Calculated properties

## W₃Nb₂TaC₅ (No. 8), (010) in-plane biaxial strain of +1%
r2SCAN meta-GGA results
longest center-to-vertex distance in the C coordination polyhedron: 2.295 angstrom
out-of-plane strain normal to (010): -0.681 %

## CoPd2NiGe4 (Pm), -1.5% biaxial strain in the (001) plane
MACE-MPA-0 (machine-learned potential) results
strain-induced change in total energy: 3.746 meV/atom
mean in-plane stress σ∥ (positive = tensile): -2.728 GPa

## SbTaC2 (P3m1)
DFT-LDA results
V/N: 16.8 Å³/atom

## CuPt-ordered GaInSb₂ (No. 160), +2% [0001] uniaxial strain, lateral dimensions fixed
PET-OMAD-S (machine-learned potential) results
strain-induced change in total energy: 3.423 meV/atom
uniaxial stress (+ tensile, − compressive): 1.704 GPa

## TiZrBa₂O₆ (No. 123), +0.75% shear, axes [001] and [100]
DFT (PBEsol) results
remark: doubtful
hole eff. mass (directional harmonic avg.): 1.262 mₑ

## Cd₅S₃Se₂ (No. 8), (001) in-plane biaxial strain of +1.5%
DFT (PBE) results
cell parameter a: 14.37 angstrom
lattice parameter b: 4.330 angstrom
lattice parameter c: 10.42 angstrom
ρ: 4.884 g/cm3
mean NN distance: 2.598 angstrom
smallest first-neighbour distance of cadmium: 2.577 angstrom

## Tl8TeS3Se4 (P3m1)
MACE-MPA-0+D3(BJ) (machine-learned potential) results
E_form: -0.13 eV/atom

## ZnMgGe₂O₆ (No. 146), ε_[112̄0] = -2.4%, uniaxial
DFT (PBEsol) results
strain-induced change in total energy: 5.087 meV/atom
uniaxial stress (+ tensile, − compressive): -6.561 GPa

## TiHfN₂ (No. 187)
LAK results
average DOS within approximately ±0.2 eV of the Fermi level: 0.269 states/eV per atom
mean carrier speed at the Fermi energy: 4.912 10⁵ m/s

## Zn₇MgO₈ (No. 6)
MACE-MPA-0 (machine-learned potential) results
V/N: 12.4 Å³/atom

## La2ScAlO6 (P4/mmm), at 8 GPa
AM05 results
hole eff. mass (directional harmonic avg.): 0.737 mₑ

## PdPtFe₆ (No. 123), +1.2% shear, axes [100] and [001]
DFT (PBEsol) results
calculated Eg: 0.00 eV

## SnSi3C4 (P-43m)
DFT (PBE) results
average electron effective mass: 0.56 mₑ

## ReVNb₂ (No. 10)
DFT (PBE) results
average DOS within approximately ±0.2 eV of the Fermi level: 0.731 states/eV per atom
mean carrier speed at the Fermi energy: 5.234 10⁵ m/s

## Ta₂S₅ (No. 59)
DFT (PBE) results
remark: doubtful: it relaxed to a cell whose proportions differ from the given one's by over 8%
Debye temperature derived from elastic moduli: 139.0 K

## Bi₂Te₂Se (No. 166), (0001) in-plane biaxial strain of -4.5%, no out-of-plane cell relaxation
PBE+D3(BJ) results
remark: without LO-TO splitting
highest phonon wavenumber at q = 0 (without LO–TO splitting): 164 cm^-1
experimental value: unstrained Bi2Te2Se (R-3m): highest zone-centre phonon 157.7 cm⁻¹ (8 K, Raman scattering)